| Crystal | Symmetry | Case | Theory | Remark | Result | measured |
|---|---|---|---|---|---|---|
| hexagonal B8Nb7Ru6 | P6/m, No. 175 | gallium on the boron site (Ga_{B}) (6-fold site), substituted fraction x = 1/16 | r2SCAN meta-GGA | - | DOS near EF (about ±0.4 eV) 0.418 states/eV per atom | - |
| AlB2-type VB2 | P6/mmm | Na substituting for V, 1 in 8 | HSE06 hybrid DFT | - | DOS near EF (about ±0.4 eV) 0.235 states/eV per atom | - |
| Ru2Al3 | I4/mmm | Ni substituting for Al (next to 9 Al and 5 Ru), 1 in 27 | r2SCAN meta-GGA | - | DOS near EF (about ±0.4 eV) 0.404 states/eV per atom | - |
| PdZn3 | I4/mmm | (100) surface, 7.4 Å film | DFT-LDA | - | WF 4.70 eV | - |
| monoclinic AgCrFO3 | C2/m, No. 12 | - | rVV10 | - | calculated largest gap near EF 1.398 eV; calculated HOMO-LUMO energy gap ΔEHL 1.398 eV | - |
| trigonal PdRh2 | P-3m1, No. 164 | neutral boron at an interstitial site (B_{i}), calculated in a cell of 27 atoms | r2SCAN+SOC | - | DOS near EF (about ±0.4 eV) 1.413 states/eV per atom | - |
| BaIr2As2 | I4/mmm | (100) surface, 8.1 Å film | PET-MAD-S 1.6 (machine-learned potential) | - | specific surface energy 0.89 J/m2 | - |
| monoclinic BrHIn | C2/m, No. 12 | (110) face, t_film = 12.7 Å | sX-LDA | doubtful: it includes the strain energy of another functional's geometry | specific surface energy 0.14 J/m2 | - |
| hexagonal AlAsCaO | P63mc, No. 186 | - | HISS | doubtful | electron band mass 0.30 m₀ | - |
| tetragonal NiPd4 | I4/mmm, No. 139 | (001) face, t_film = 9.3 Å | r2SCAN meta-GGA | doubtful: two programs disagree under PBEsol | net magnetic moment μ 0.41 μB/atom | - |
| tetragonal BNiRh2Sc | P4/mmm, No. 123 | neutral nickel-site vacancy (V_{Ni}), calculated in a cell of 30 atoms | DFT (PBEsol) | - | DOS near EF (about ±0.4 eV) 0.226 states/eV per atom | - |
| trigonal NNbTa | P-3m1, No. 164 | neutral nitrogen-site vacancy (V_{N}) (next to 6 Ta), calculated in a cell of 24 atoms | HSE06 hybrid DFT | - | DOS near EF (about ±0.4 eV) 0.420 states/eV per atom | - |
| hexagonal AlCCrZr | P-6m2, No. 187 | (11-20) face, t_film = 7.7 Å | r2SCAN meta-GGA | doubtful: it includes the strain energy of another functional's geometry | specific surface energy 1.94 J/m2 | - |
| Al2AsSb | I-42d | Pb substituting for Al, 1 in 20 | HSE06 hybrid DFT | doubtful: it includes the strain energy of another functional's geometry | substitutional energy 1.95 eV | - |
| orthorhombic Au3SiY2 | Pmm2, No. 25 | - | SOGGA | - | calculated energy gap 0.00 eV | - |
| trigonal Ag2F6Pd | P-31m, No. 162 | neutral palladium on the silver site (Pd_{Ag}), calculated in a cell of 27 atoms | r2SCAN meta-GGA | - | total spin moment per cell 1 μB; maximum local spin moment 1.293 μB | - |
| tetragonal AlRh5Ti4 | P4/mmm, No. 123 | - | AM05 | doubtful: it includes the strain energy of another functional's geometry | formation energy from the elements -0.82 eV/atom | - |
| monoclinic HgTe3Zn2 | Pm, No. 6 | aluminum on the zinc site (Al_{Zn}) (site 4 of 4), substituted fraction x = 1/8 | DFT (PBEsol) | - | calculated largest gap near EF 0.281 eV; calculated HOMO-LUMO energy gap ΔEHL 0.000 eV | - |
| NaLi3C4N4 | Pm | - | DFT (PBEsol) | - | formation energy from the elements -0.19 eV/atom | - |
| monoclinic Ca5CoO6 | C2/m, No. 12 | neutral native calcium interstitial (Ca_{i}), supercell size: 36 atoms, reference: pure elements | HSE06 hybrid DFT | doubtful: it includes the strain energy of another functional's geometry | E_f 2.26 eV | - |
| beta-PbO | Pbcm | Ta substituting for Pb, 1 in 16 | rVV10 | doubtful | calculated largest gap near EF 0.940 eV | undoped PbO (Pbcm): band gap 2.7 eV (at an unstated temperature) |
| Ba3Ge4Pd2 | - | (110)-oriented film, ca. 8 Å thick, in the ordered crystal's own setting | BEEF-vdW | - | WF 3.34 eV | - |
| Ta8Nb3 | C2/m | (110) surface, 13.3 Å film | DFT (PBEsol) | - | specific surface energy 2.78 J/m2 | - |
| AgCu3 | - | (110)-oriented film, film thickness ~8 Å, {100}-oriented with respect to the parent cubic axes | r2SCAN meta-GGA | doubtful | DOS near EF (about ±0.2 eV) 0.340 states/eV per atom | - |
| orthorhombic S | C2221, No. 20 | - | r2SCAN+D3(BJ) | doubtful: it relaxed to a cell whose proportions differ from the given one's by over 8% | direction-averaged hole mass mh (harmonic mean) 0.871 m₀ | - |
| hexagonal Al3CoLa3Sn2 | P-62m, No. 189 | - | HSE12s | - | DOS near EF (about ±0.2 eV) 0.237 states/eV per atom | - |
| CrB4 | Immm | - | r2SCAN meta-GGA | - | lattice parameter a 2.849 angstrom; unit-cell parameter b 4.732 angstrom; length of lattice vector c 5.461 angstrom | a = 2.872, b = 4.748, c = 5.486 Å (293 K, diffraction, on the paper's own axes) |
| rhombohedral CuGeMn2O6 | R3, No. 146 | - | r2SCAN meta-GGA | - | net magnetic moment μ 0.70 μB/atom | - |
| monoclinic Cu11Ge9LiSn3Y6 | P2, No. 3 | - | vdW-DF2 | - | DOS near EF (about ±0.4 eV) 0.331 states/eV per atom | - |
| hexagonal AlMg2Pd | P63/mmc, No. 194 | - | DFT (PBEsol) | - | bulk elastic modulus 81 GPa | - |
| orthorhombic N4Ti2Zr | Cmcm, No. 63 | gallium on the titanium site (Ga_{Ti}), substituted fraction x = 1/12 | HSE06 hybrid DFT | - | DOS near EF (about ±0.4 eV) 0.094 states/eV per atom | - |
| orthorhombic Ge6MoZr2 | C222, No. 21 | (001) face, t_film = 6.9 Å | r2SCAN+SOC | - | WF 3.62 eV | - |